Simulation summary

B1 lithium chloride, (001)-oriented surface, 12.9 Å thin film / GGA-PBE / theoretical E_g (direct): 5.908 eV; vs measured: bulk LiCl (Fm-3m): band gap 9.4 eV
Mg2GeSiO6 (R3), neutral Mg vacancy (site 1 of 2), 40-atom cell, from the pure elements / GGA-PBE / energy of formation: 8.41 eV